Simulation summary

| Formula | Space group | System | expt. | Theory | Remark | Bulk modulus [GPa] |
|---|---|---|---|---|---|---|
| Ba2RuCdN | P4/mmm | - | - | PBEsol | - | 61 |
| monoclinic In₂SeS | P2/m | - | - | r2SCAN | doubtful: it relaxed to a cell whose proportions differ from the given one's by over 8% | 26 |
| tetragonal TaS | I4₁md | - | - | r2SCAN | - | 210 |
| orthorhombic Ni₃Co₂ | Cmmm | with the lattice vectors of Rh₃Co₂ | - | PBEsol | - | 89 |
| tetragonal Mn₂Ir₄TlAl | P4/mmm | - | - | r2SCAN | not the ground state | 205 |
| tetragonal PdAuSb₄ | P4/mmm | - | - | PET-OMat-S (machine-learned potential) | - | 75 |
| trigonal Ti₁₀Si₆C | P3̄1m | - | - | PET-OMat-S (machine-learned potential) | - | 149 |
| Co2AlGe | Fm-3m | - | - | BEEF-vdW | - | 169 |
| orthorhombic CoPt₂AgAl₄ | Pmmm | - | - | MACE-MPA-0 (machine-learned potential) | - | 168 |
| monoclinic BaSrTl₄O₄ | P2/m | - | - | rVV10 | - | 39 |
| cubic CsPbBr₃ | - | - | CsPbBr3 (orange 3D perovskite, Pnma): bulk modulus 15 GPa (single crystal, high-pressure single-crystal XRD) | PBEsol | - | 22 |
| ZrNbO4 | Pmmm | - | - | SevenNet-0 (machine-learned potential) | - | 200 |
| rhombohedral In₃Ga₄SbAs₆ | R3m | - | - | PET-OMat-S (machine-learned potential) | - | 51 |
| TlRhSe2 | R-3m | - | - | PBEsol | - | 62 |
| orthorhombic AgZn₂GaO₄ | Aem2 | - | - | SevenNet-0 (machine-learned potential) | - | 114 |
| cubic perovskite BaBiO₃ | - | - | BaBiO3 (C2/m): bulk modulus 157 GPa (high-pressure X-ray diffraction) | PBEsol | - | 120 |